MACE-MPA-0 (machine-learned potential) predicts that lanthanum oxide (La2O3) (R-3c) has a mean atomic volume of 17.8 Å³/atom. In experiments on La2O3 (Ia-3), the volume is 18.62 Å³/atom (diffraction).
SevenNet-0 (machine-learned potential) gives a sheet of HfSiTe (remark: without LO-TO splitting) a highest optical phonon frequency at Γ of 278 cm⁻¹.
PBE predicts that vanadium molybdenum nitride (VMoN2) (P4/mmm) (under an applied pressure of 6 GPa) has a mean atomic volume of 9.5 Å³/atom.
PBE predicts that CdMnSSe (Cm) ((001) plane strained biaxially by -1.5%) has a calculated electronic band gap of 0.27 eV.
PBEsol gives gallium scandium oxide (Ga3ScO6) (R3) (R3 configuration, 39% heteroatomic pairs) a ρ of 5.702 g/cm³, a mean nearest-neighbour (NN) spacing of 1.946 Å, a unit-cell edge length a of 5.086 Å and a cell parameter along the c axis of 27.31 Å.
r2SCAN+rVV10 predicts that FePS3 (C2/m) (remark: not the ground state) has a calculated min. direct gap of 0.995 eV.
PBE gives magnesium aluminum hafnium oxide (MgAl2HfO6) (Imm2) a mean atomic volume of 9.8 Å³/atom.
HSE06@PBE predicts that tetragonal double perovskite Sr2GaSbO6 has a calculated electronic band gap of 3.12 eV. In experiments on Sr2GaSbO6 (I4/m), the band gap is 3.83 eV (B-site ordered tetragonal double perovskite, powder, 300 K, diffuse reflectance).
MACE-MPA-0 (machine-learned potential) predicts that hafnium zirconium titanium oxide (HfZrTiO6) (P3m1) has a lowest zone-center optical phonon frequency (negative if imaginary) of -90.14 cm⁻¹.
revPBE gives intermetallic FeCoPdAu (Pmmm) (keeping the FeCoPdNi lattice) a net magnetization of 1.20 μB per atom.
r²SCAN predicts that magnesium cadmium zinc telluride (MgCd3ZnTe5) (Cm) (+2% biaxial strain parallel to (001), zero out-of-plane strain) has an electron effective mass of 0.11 m_e.
rev-vdW-DF2 predicts that bismuth cobalt nickel oxide (Bi2CoNiO6) (P4mm) (uniaxial strain ε = +2% along [001]) has a mean atomic volume of 11.7 Å³/atom.
PBEsol predicts that intermetallic Pt2GaBi (Pmmn) ((001) plane strained biaxially by -3%) has a density of electronic states g(E) within roughly 0.2 eV on either side of the Fermi level of 0.391 states/eV per atom and a direction-averaged in-plane stress σ_ip (positive for tension) of -4.540 GPa.
PET-OMat-S (machine-learned potential) predicts that intermetallic TiFe (Pm-3m) ((001) plane strained biaxially by +2.4%) has a mean atomic volume of 13.3 Å³/atom. When unstrained TiFe (Pm-3m) is measured, the volume is 13.18 Å³/atom (diffraction).
PBE+D3(BJ) predicts that magnesium tin oxide (MgSn5O6) (Pm) (under an applied pressure of 7.5 GPa) (remark: doubtful: the gap is so narrow that the bands may be inverted) has an electron effective mass of 0.46 m_e.
r²SCAN gives Ag (Fm-3m) a density of electronic states g(E) within roughly 0.2 eV on either side of the Fermi level of 0.258 states/eV per atom, an average electron speed at the Fermi level of 14.71 10⁵ m/s, a Voigt–Reuss–Hill shear modulus of 29.91 GPa, a Young's modulus E in the Hill approximation of 81.89 GPa, an elastic stiffness constant C11 of 125.4 GPa and an elastic stiffness constant C12 of 93.65 GPa. Experimentally, it has a shear modulus of 28 GPa (fcc), a Young's modulus of 82.7 GPa (293 K, isotropic aggregate), a C11 of 124 GPa (fcc, 298 K) and a C12 of 93.7 GPa (single crystal, 300 K, adiabatic).
PBE predicts that scandium lutetium aluminum oxide (ScLuAl2O6) (P-3m1) has a mean atomic volume of 11.0 Å³/atom.
LDA gives rhombohedral CsGeBr3 (R3m) (remark: doubtful: the result may have an error that comes from the set-up or the analysis) an electron effective mass of 0.12 m_e.
optB88-vdW gives InLiH2F2 (R3m) an electron effective mass of 0.56 m_e.
PBEsol predicts that AgCuAl (P3m1) (+6.75% shear strain between [1-100] and [11-20]) (remark: doubtful: the k-mesh, or the interpolation on it, may be too coarse) has a density of electronic states g(E) within roughly 0.2 eV on either side of the Fermi level of 0.290 states/eV per atom.
PBE gives In4NAsSb2 (R3m) (remark: doubtful: it includes the strain energy of another functional's geometry) a ΔE_f of 0.18 eV/atom.
PBEsol gives W (Im-3m) an elastic stiffness constant C44 of 155.9 GPa, a Hill-averaged Poisson ratio of 0.288, a speed of sound (longitudinal, polycrystalline) of 5.268 km s⁻¹, a transverse elastic wave velocity in the polycrystal of 2.876 km s⁻¹ and a Debye temperature derived from elastic moduli of 381.7 K. When it is measured, the C44 is 152 GPa (single crystal, 298 K), the Poisson's ratio is 0.28 (wire), the longitudinal speed of sound is 5174 m/s (bcc, 298 K), the transverse speed of sound is 2.89 km/s (298 K, annealed) and the Debye temperature is 310 K (3-layer polytype, calorimetric, fitted where Cm = half of 3R).
PBEsol predicts that Lu2MoN2O2 (P-6m2) has a ρ of 9.324 g/cm³, a mean nearest-neighbour (NN) spacing of 2.133 Å, a unit-cell edge length a of 3.304 Å, a cell parameter along the c axis of 9.529 Å and a mean bond length between the Lu site and its 6 nearest neighbours of 2.326 Å.
PBEsol predicts that Na3LiS4 (P-3m1) (+2.4% biaxial strain in the (0001) plane) has a calculated electronic band gap of 1.35 eV.